| Crystal | Symmetry | Case | Method | Remark | Highest-frequency Γ mode without LO–TO splitting [1/cm] | expt. |
|---|---|---|---|---|---|---|
| α-Ta2C | - | biaxial ε_∥ = +1%, (0001) plane | SevenNet-0 (machine-learned potential) | without LO-TO splitting | 555 | - |
| alpha-CuInSe2 | - | -1% uniaxial deformation along [001] | MACE-MPA-0+D3(BJ) (machine-learned potential) | without LO-TO splitting | 215 | unstrained CuInSe2 (I-42d): highest zone-centre phonon 212 cm⁻¹ (unpolarised far-infrared reflectivity) |
| Cu3Au-type Ag3Au | - | - | PBEsol | without LO-TO splitting | 172 | - |
| LiNi6P4 | P-6m2 | - | PBE | without LO-TO splitting | 421 | - |
| ordered Sn0.2Si0.8C | Imm2, No. 44 | - | GFN1-xTB (tight binding) | without LO-TO splitting | 871 | - |
| ordered K0.5Li0.5HSe | P-4m2, No. 115 | - | PBEsol | without LO-TO splitting | 2226 | - |
| RbNbO3 | P4mm | - | PET-MAD-S 1.6 (machine-learned potential) | without LO-TO splitting | 831 | - |
| MgTiO3 | Pm-3m | - | rigid-ion Morse (force field) | without LO-TO splitting | 788 | MgTiO3 (R-3): highest zone-centre phonon 714 cm⁻¹ (powder, 293 K, Raman spectroscopy) |
| ordered CdS0.75Te0.25 | P3m1, No. 156 | - | PBEsol | without LO-TO splitting | 290 | - |
| ordered Hf0.75Zr0.25O2 | P-43m, No. 215 | - | MACE-MPA-0+D3(BJ) (machine-learned potential) | without LO-TO splitting | 709 | - |
| ordered W0.5Mo0.5O3 | Amm2, No. 38 | +3% uniaxial deformation along [010] | PBE | without LO-TO splitting | 947 | - |
| Cd5ZnS6 | P3m1, No. 156 | - | PBEsol | without LO-TO splitting | 321 | - |
| beta-HgS | F-43m, No. 216 | - | r2SCAN | without LO-TO splitting | 156 | HgS (F-43m): highest zone-centre phonon 177 cm⁻¹ (film, optical spectra) |
| wurtzite BeS | P63mc | at 10 GPa | PBE | without LO-TO splitting | 666 | - |
| RbNbN2 | R-3m, No. 166 | - | PET-OMat-S (machine-learned potential) | without LO-TO splitting | 618 | - |
| Y2AlBN4 | Pm, No. 6 | - | PBEsol | without LO-TO splitting | 1069 | - |